DFT results

formula	symmetry	case	measured	theory	remark	result
hexagonal NZr	P6_3/mmc	-	NZr (Fm-3m): volume = 11.99 Å³/atom (diffraction)	AM05	-	cell volume per atom 12 Å3/atom
In	Fm-3m	-	-	PBE	-	C44 8.15 GPa
rhombohedral AsCd2Cl	R-3m	-	-	PBE	-	ΔH_f -0.4 eV per atom
rhombohedral BeSe2Sn	R-3m	-	-	r2SCAN	-	ρ_calc 5.737 g/cm3; average distance from each atom to its closest neighbor 2.653 Å; a-axis length 3.799 Å; unit-cell edge length c 19.85 Å; average nearest-neighbor distance at the 6-coordinate Be site 2.544 Å
Cu5Co3	P-6m2	at 12 GPa	-	PBEsol	-	near-Fermi-level density of states (DOS, window half-width ≈ 0.2 eV) 1.220 states/eV per atom; spin polarization near E_F -75.70 %; largest atomic spin magnetic moment 1.568 Bohr magnetons
hexagonal MoNbS4	P-6m2	+1% strain along the [1-100] axis, no transverse cell relaxation	-	PBEsol	-	near-Fermi-level density of states (DOS, window half-width ≈ 0.2 eV) 0.431 states/eV per atom
SnReSe4	P-6m2	-	-	rev-vdW-DF2	-	cell volume per atom 23 Å3/atom
orthorhombic AsGaInP	I2_12_12_1	-	-	PBEsol	-	a-axis length 5.748 Å; cell parameter along the b axis 5.751 Å; unit-cell edge length c 11.59 Å; ρ_calc 5.036 g/cm3; average distance from each atom to its closest neighbor 2.444 Å; distance from gallium to the closest atom in its first coordination shell 2.385 Å
Au2GaAlS4	I-4	-	-	PET-MAD-S 1.6+D3(BJ) (machine-learned potential)	-	cell volume per atom 21 Å3/atom
orthorhombic AlGaPt8Y2	Cmmm	-	-	PBE	doubtful: it includes the strain energy of another functional's geometry	ΔH_f -0.9 eV per atom
hexagonal Sb8Si3Zr3	P-6	-	-	PET-OMAD-S (machine-learned potential)	-	lowest Γ-point phonon frequency excluding acoustic modes (imaginary reported as negative) -48.24 cm^-1
orthorhombic AlB3N3P	Pmm2	at 4.5 GPa	-	LDA	-	average electron effective mass 0.34 m_0